Calculated properties

1. SnSi3CGe3 in Pmm2, substitutional P impurity at the C site, 1 in every 4 substituted: SOGGA density of electronic states g(E) within roughly 0.4 eV on either side of the Fermi level 0.151 states/eV per atom
2. Ga12FeMn in Amm2, substitutional Zn impurity at the Ga site (next to 1 Fe and 10 Ga), 1 in every 24 substituted: PET-MAD-S 1.6 (machine-learned potential) (remark: doubtful: the cells may differ in a second way, such as a distortion that only some of them made, so their differences needn't come from the stated change) substitution energy E_sub -0.31 eV
3. CaSr2O3 in P-3m1, (10-10)-oriented surface, d_slab = 6.1 Å: HSE06 theoretical direct band gap 2.661 eV
4. In2Al3As5 in Cm: PET-MAD-S 1.6 (machine-learned potential) compression modulus 63 GPa
5. Zn4PtHf5 in P4/mmm, (1 0 1)-oriented surface, d_slab = 9.7 Å: r2SCAN+D3(BJ)-ATM+SOC E_vac − EF 4.17 eV
6. WTa2Ge6 in C222, (0 0 1)-oriented surface, d_slab = 13.4 Å: SCAN+rVV10 (remark: doubtful: it includes the strain energy of another functional's geometry) surface energy γ 1.94 J/m^2
7. MnP-type NiSi in Pnma: r²SCAN atomic volume 11.9 A^3/atom; vs lab value: volume 12.09 Å³/atom (diffraction)
8. AsS2 in P-3m1: PBEsol+D3(BJ) atomic volume 18.2 A^3/atom
9. AuAg2Pd5 in Cmmm: r2SCAN+rVV10 density of electronic states g(E) within roughly 0.4 eV on either side of the Fermi level 0.820 states/eV per atom, ΔE_mix vs. Cmmm Pd5Ag3 and Cmmm Pd5Au3 -3.200 meV atom⁻¹
10. 1T-TaTe2 in P-3m1, nanosheet, 2 ML: HSE06+D3(BJ) (remark: doubtful) E_vac − EF 4.53 eV
11. ordered Mg0.2Cd0.8O in I4/mmm, (0 0 1)-oriented surface, d_slab = 11.5 Å: r²SCAN ionization potential 4.74 eV
12. MnP-type PtSi: TM density of electronic states g(E) within roughly 0.4 eV on either side of the Fermi level 0.241 states/eV per atom
13. Cd4KRbCs2P4 in C2/m: r²SCAN ΔHf -0.45 eV atom⁻¹
14. Nb4ZnC2P in Amm2: vdW-DF3-opt1 theoretical band gap 0.00 eV
15. SnCu2S3 in Imm2, (0 1 0)-oriented surface, d_slab = 5.7 Å: PBEsol electron affinity χ 4.66 eV
16. Ga7InAsP7 in Pmm2, closely spaced impurity pair: HSE06 theoretical widest gap in the density of states around EF 2.085 eV, theoretical HOMO-LUMO energy gap ΔEHL 2.085 eV
17. SnCu2Br6 in R-3, nanosheet, 4 ML: LDA theoretical band gap 0.35 eV
18. PdPt2RuLa6 in R3, neutral Pt monovacancy (next to 6 La and 1 Ru), simulation box of 30 atoms: r²SCAN mean outward relaxation of the nearest neighbours around the defect 0.000 Å, max. displacement of host atoms 0.094 Å
19. AlB2-type NbB2 in P6/mmm, substitutional Br impurity at the B site, dopant: Br, 6.25%: LDA density of electronic states g(E) within roughly 0.4 eV on either side of the Fermi level 0.350 states/eV per atom
20. Al2GaV5 in I4/mmm, (1 0 0)-oriented surface, d_slab = 9.1 Å: HSE06 (remark: doubtful: it includes the strain energy of another functional's geometry) surface energy γ 2.15 J/m^2
21. SnNb2Te6 in C2/m: r2SCAN+rVV10 compression modulus 32 GPa
22. SrCaMnSe3 in Cmcm, neutral Se vacancy (6-fold site), 36-atom cell: PBEsol (remark: not the ground state) net μ_spin per cell 30 Bohr magnetons, maximum atom-resolved spin moment 4.134 Bohr magnetons
23. ordered Hg0.4Zn0.6Te in R3m, (11-20)-oriented surface, d_slab = 8.8 Å: LDA ionization potential 5.35 eV
24. BaNiO2, (100) film, about 14 Å thick: optPBE-vdW E_vac − EF 3.59 eV
25. Sb4TeSe3Br4 in P3m1: rVV10 ΔHf -0.55 eV atom⁻¹
26. PbGe2Br6 in C2/m, nanosheet, 2 ML: rVV10 average electron effective mass 0.30 m0
27. CoRb5TeO2 in P4/mmm: DD-r2SCANH (remark: doubtful) theoretical widest gap in the density of states around EF 2.526 eV
28. CoFeTi2Sb2 in I-42d, neutral C interstitial, simulation box of 24 atoms: PBEsol density of electronic states g(E) within roughly 0.4 eV on either side of the Fermi level 0.395 states/eV per atom, net μ_spin per cell 0.000 Bohr magnetons, maximum atom-resolved spin moment 0.000 Bohr magnetons
29. Co2Al5 in R-3m, (11-20) surface, 6.9 Å film: PBEsol density of electronic states g(E) within roughly 0.2 eV on either side of the Fermi level 0.744 states/eV per atom, spin polarization around the Fermi energy -32.17 %, maximum atom-resolved spin moment 1.159 Bohr magnetons
30. Pd3S in Cmcm, P substituting for S, 1 in 8: PBEsol substitution energy E_sub -0.52 eV
31. MgCa3Ba4Ge4 in Pm: r²SCAN average electron effective mass 0.31 m0
32. orthorhombic SnTi3, (0 1 0)-oriented surface, d_slab = 15.6 Å: r²SCAN density of electronic states g(E) within roughly 0.2 eV on either side of the Fermi level 1.091 states/eV per atom